intermetallic LiTiCoSn (space group F-43m), in the LiTiRhSn lattice | HSE | net magnetic moment μ: 0.00 μ_B/atom
cadmium chromium fluoride CdCrF6 (space group R-3) | HLE16 | net magnetic moment μ: 0.25 μ_B/atom
Co3Au3Sn2 (space group Pm), -2% uniaxial strain along [010] | HSE12s | net magnetic moment μ: 0.00 μ_B/atom
aluminum vanadium oxide AlVO3 (space group C2/m), magnetic ordering: UUD | HSE | net magnetic moment μ: 0.13 μ_B/atom
rubidium copper scandium fluoride RbCuScF6 (space group P312) | r²SCAN | net magnetic moment μ: 0.11 μ_B/atom
iron cobalt silicide FeCoSi (space group P6_3/mmc), in the FeCoGa lattice | r²SCAN | net magnetic moment μ: 1.17 μ_B/atom
cesium manganese antimonide CsMnSb (space group P4/nmm) | DD-r2SCANH | net magnetic moment μ: 0.00 μ_B/atom
intermetallic FeAl5 (space group P-62m), ferromagnetic | WC | net magnetic moment μ: 0.00 μ_B/atom
TiCr2NbO8 (space group C222) | MS2 | net magnetic moment μ: 0.42 μ_B/atom
scandium nickel aluminum oxide Sc2NiAlO6 (space group R3) | AM05 | net magnetic moment μ: 0.10 μ_B/atom
Ca3Fe2O5I2 (space group I4/mmm) | SCAN | net magnetic moment μ: 0.79 μ_B/atom
uranium platinum silicide UPt2Si2 (space group I4/mmm) | PBEsol+SOC | net magnetic moment μ: 0.00 μ_B/atom
MnFeGe2 (space group Cmmm) | BEEF-vdW | net magnetic moment μ: 0.17 μ_B/atom
Cr6FePd5 (space group Immm) | GGA-PBEsol (remark: doubtful) | net magnetic moment μ: 0.32 μ_B/atom
intermetallic Mn2PbAl (space group P4/mmm), in the Mn2GaAl lattice | HSE | net magnetic moment μ: 1.56 μ_B/atom
intermetallic TaTi2 (space group Fd-3m), in the TaV2 lattice | r²SCAN | net magnetic moment μ: 0.61 μ_B/atom
Ce2STeH2 (space group P-3m1) | WC | net magnetic moment μ: 0.32 μ_B/atom
IrNi5 (space group P-62m), at 16 GPa | r²SCAN | net magnetic moment μ: 0.75 μ_B/atom
chromium tin oxide CrSn2O6 (space group P4_2/mnm), under uniaxial strain of -2.4% in the [110] direction, other dimensions fixed | GGA-PBEsol | net magnetic moment μ: 0.22 μ_B/atom
rubidium copper nickel chloride Rb2CuNiCl6 (space group P-3m1) | HSE12s | net magnetic moment μ: 0.30 μ_B/atom
UGeSe (space group I4/mmm), +1.5% [001] uniaxial strain | mBEEF | net magnetic moment μ: 0.72 μ_B/atom
magnesium vanadium fluoride MgVF6 (space group P4/mmm), P4/mmm ordering, 67% unlike pairs | DFT-LDA | net magnetic moment μ: 0.12 μ_B/atom
intermetallic CrMn2Al5 (space group I4/mmm) | v2-sregTM | net magnetic moment μ: 0.78 μ_B/atom
HfMn2Ni9 (space group P4/mmm) | r2SCAN+rVV10 | net magnetic moment μ: 0.93 μ_B/atom
RuVCoGa (space group F-43m), on the lattice of RuFeCoGa | r2SCAN-L | net magnetic moment μ: 0.25 μ_B/atom; vs expt.: unstrained RuVCoGa (alloy, Pm-3m): saturation moment per atom = 0.21 μB (5 K, VSM magnetisation isotherm up to 40 kOe)
intermetallic Co3Ga (space group Fm-3m) | PBEsol+SOC | net magnetic moment μ: 1.01 μ_B/atom
CoPtCu3Al3 (space group P4mm), on the lattice of CoPtNi3Al3 | GGA-PBEsol | net magnetic moment μ: 0.04 μ_B/atom
TiGaInScO6 (space group R3) | GGA-PBEsol | net magnetic moment μ: 0.07 μ_B/atom
intermetallic MoCrPt6 (space group P4/mmm) | DFT-LDA | net magnetic moment μ: 0.49 μ_B/atom
intermetallic TiCoPtZn (space group I-4m2) | HSEsol | net magnetic moment μ: 0.00 μ_B/atom
intermetallic TiRhCoSn (space group R3m) | r²SCAN | net magnetic moment μ: 0.00 μ_B/atom
rhodium cobalt germanide Rh2CoGe (space group I4/mmm) | r²SCAN (remark: doubtful: it relaxed to a cell whose proportions differ from the given one's by over 8%) | net magnetic moment μ: 0.70 μ_B/atom